Calculated properties

Q: What does DFT (PBEsol) give for a (100) film of InAl6 (about 14 Å thick ({221} on the underlying cubic axes), with Ga for the outermost Al)?
A: The mean nearest-neighbour distance is 2.788 Å, the vertical distance between the top and bottom atoms is 13.66 Å and the first-neighbor distance from a substitutional site to the film's host atoms is 2.719 Å.

Task: estimate the DFT (PBE) result for an InSb(010) slab in Pmmn (d<sub>slab</sub> = 12.2 Å).
Answer: mean nearest-neighbour distance 2.975 Å, distance between the top and bottom atomic planes of the slab 9.237 Å and minimum nearest-neighbour distance 2.963 Å

Q: What does DFT-LDA give for a neutral N vacancy (site 1 of 2) in β-Ge3N4 in P63/m (28-atom cell)?
A: The calculated maximum gap around the Fermi energy is 0.317 eV and the calculated E<sub>LUMO</sub> − E<sub>HOMO</sub> is 0.000 eV.

Task: estimate the PET-OMAD-S (machine-learned potential) result for a MoHfSi(001) slab in Pnma (d<sub>slab</sub> = 8.1 Å).
Answer: γ<sub>surf</sub> 2.6 J m⁻²

Q: What does DFT (PBEsol) give for Y<sub>4</sub>S<sub>3</sub>O<sub>3</sub> in Pnc2?
A: The highest Gamma-point phonon wavenumber of the calculated cell is 521.9 1/cm and the excess enthalpy over a mechanical mixture of Pbcn Y<sub>2</sub>O<sub>3</sub> and Pbcn Y<sub>2</sub>S<sub>3</sub> is 143.7 meV per atom.

Task: estimate the DFT (PBE) result for Pb<sub>6</sub>TeS<sub>2</sub>Se<sub>3</sub> in Cm.
Answer: formation energy -0.5 eV atom⁻¹

Q: What does DFT-LDA give for Ge<sub>2</sub>SeTe in P2<sub>1</sub>/m?
A: The V/N is 23 Å3/atom.

Q: What does DFT-LDA give for WSSe in P3m1?
A: The calculated maximum gap around the Fermi energy is 0.577 eV and the calculated E<sub>LUMO</sub> − E<sub>HOMO</sub> is 0.577 eV.
Measurements on WSSe (P3m1) find an optical gap of 1.89 eV (film, 1 layer, 4 K, reflectance contrast and photoluminescence).